Compound; Symmetry; System; measured; Theory; Average volume per atom [Å³ per atom]
tetragonal CaPd3; I4/mmm; -; -; r²SCAN; 17
rhombohedral La6Sc3Ni6H; R-3; spin-restricted; -; r²SCAN; 22
BaAsO2I; Cmcm; -; -; r²SCAN+rVV10; 23
Rb3Cu3As2; R-3m; -; -; r²SCAN+rVV10; 26
tetragonal CdAlBSe4; I-4; -; -; r²SCAN+rVV10; 23
orthorhombic La3Rh4As4; Pmmm; -; -; r²SCAN; 20
half-Heusler LuPdBi; -; -; -; r²SCAN+rVV10; 24
rhombohedral CsNi2S4; R-3m; -; -; GGA-PBE; 23
VWSi4; F222; -; -; r²SCAN; 13
Zr2OsPdAs2; P21/m; -; -; GGA-PBEsol; 17
marcasite-type osmium diphosphide; Pnnm; -; volume 14.64 Å³/atom (diffraction); r²SCAN; 15
Li2Al2CO2; R-3m; -; -; r²SCAN; 10
tetragonal LaNi2Bi2; P4/nmm; -; -; r²SCAN; 22
monoclinic Ca3La8N9H2; C2/m; -; -; r²SCAN+rVV10; 18
AuThNTe; P4/nmm; -; -; r²SCAN+rVV10; 22
monoclinic Li2SnTe3; C2/m; -; -; r²SCAN+rVV10; 27
orthorhombic AgHg; Pmma; -; -; r²SCAN; 20
MgMo2B2; P4/mbm; -; -; GGA-PBEsol; 11
orthorhombic RbLuSnO4; Pnma; -; -; r²SCAN; 14
Cs2BeSiO4; F-43m; -; -; r²SCAN; 14
orthorhombic Nd3CuAl5; Pmma; -; -; r²SCAN; 23
MgGaAlO4; P4122; -; -; r²SCAN; 10
NaCl-type cerium arsenide; -; -; volume 27.82 Å³/atom (diffraction); GGA-PBE; 27
YbPdBi; F-43m; -; -; r²SCAN+rVV10; 25